DFT results

Within hybrid DFT (HSE06), InGaAl4As6 (space group Pm) is found to have a calculated maximum bandgap in the neighbourhood of the Fermi energy of 1.875 eV and a calculated occupied-unoccupied gap of 1.875 eV.

GaAl2BP4 (space group No. 38) was studied in hybrid DFT (HSE06), where its calculated maximum bandgap in the neighbourhood of the Fermi energy equals 1.637 eV and its calculated occupied-unoccupied gap equals 1.637 eV.

Ga2AlSb3 (space group No. 25) was studied in hybrid DFT (HSE06), where its calculated maximum bandgap in the neighbourhood of the Fermi energy equals 1.050 eV and its calculated occupied-unoccupied gap equals 1.050 eV.

Within hybrid DFT (HSE06), Ge substituting for P in H6PNO4 (space group I-42d) (1 in 4) (remark: doubtful: the cell's symmetry or starting geometry may have kept it from a lower structure) is found to have a calculated maximum bandgap in the neighbourhood of the Fermi energy of 5.451 eV, a calculated occupied-unoccupied gap of 1.104 eV and a highest spin magnetic moment among all atomic sites of 0.225 Bohr magnetons. When undoped H6PNO4 (I-42d) is measured, the optical gap is 6.8 eV (approximate one-photon absorption edge).

Within TM, zircon-type lutetium orthovanadate (space group No. 141) is found to have a calculated maximum bandgap in the neighbourhood of the Fermi energy of 3.073 eV and a calculated occupied-unoccupied gap of 3.073 eV. In the lab, it shows an optical gap of 3.76 eV (at an unstated temperature, by optical absorption, on a single crystal).

Within DSH, neutral Al on the Ga site (site 1 of 5) in Ga5AlAs5Sb (space group No. 6) (24-atom simulation cell) is found to have a calculated maximum bandgap in the neighbourhood of the Fermi energy of 1.277 eV and a calculated occupied-unoccupied gap of 1.277 eV.

Within DFT (r2SCAN), K3LaF6 (space group C2/m) is found to have a calculated maximum bandgap in the neighbourhood of the Fermi energy of 6.744 eV and a calculated occupied-unoccupied gap of 6.744 eV.

Within hybrid DFT (HSE06), a neutral Ti-site vacancy (site 2 of 2) in ZrTi3O8 (space group No. 115) (48-atom simulation cell) (remark: doubtful: the run may have ended in a false, metastable or unconverged electronic or spin state) is found to have a calculated maximum bandgap in the neighbourhood of the Fermi energy of 1.738 eV, a calculated occupied-unoccupied gap of 0.000 eV, a total spin magnetic moment of the cell of 4 Bohr magnetons and a highest spin magnetic moment among all atomic sites of 0.822 Bohr magnetons.